Simulation summary

- GaO₄Sb [Cmmm], temperature: 300: HSE06 hybrid DFT κL,c (300 K, BTE, HSE06) 44.73 W m⁻¹ K⁻¹
- alpha-MnO₄S: r2SCAN+U formation enthalpy -1.85 eV atom⁻¹ [measured: formation enthalpy -254.18 kcal/mol (298 K, calorimetry)]
- Ag₂CdSiTe₄ [I4̄], temperature: 300: r2SCAN meta-GGA lattice contribution to the c-axis thermal conductivity at 300 K from Boltzmann transport theory at the r2SCAN level 1.03 W m⁻¹ K⁻¹
- Al₄C₄Hf [P3̄m1]: r2SCAN meta-GGA formation enthalpy -0.41 eV atom⁻¹
- GdVO4 [I41/amd]: r2SCAN meta-GGA (remark: without scattering by spins) lattice contribution to the thermal conductivity along a at 300 K (Boltzmann transport, r2SCAN functional) 7.51 W m⁻¹ K⁻¹, b-axis lattice thermal conductivity at 300 K from the Boltzmann transport equation with r2SCAN 7.51 W m⁻¹ K⁻¹, lattice contribution to the c-axis thermal conductivity at 300 K from Boltzmann transport theory at the r2SCAN level 9.30 W m⁻¹ K⁻¹, r2SCAN-BTE orientationally averaged lattice thermal conductivity at 300 K in the isotopically pure limit 8.14 W m⁻¹ K⁻¹, r2SCAN Boltzmann-transport lattice thermal conductivity κl along the best-conducting direction at 300 K 9.30 W m⁻¹ K⁻¹ [measured: thermal conductivity 8.5 W/(m K) (in the basal plane, 295 K, quasi-one-dimensional flash method), thermal conductivity 11.37 W/(m K) (zircon type, along c)]
- HfMgS₃ [R3̄]: r2SCAN meta-GGA formation enthalpy -1.72 eV atom⁻¹
- AgAuHg [I4mm]: r2SCAN+rVV10 theoretical band gap 0.00 eV
- O₃W [P6₃/m], (101̄0) facet: r2SCAN+U valence band maximum below the vacuum level 8.95 eV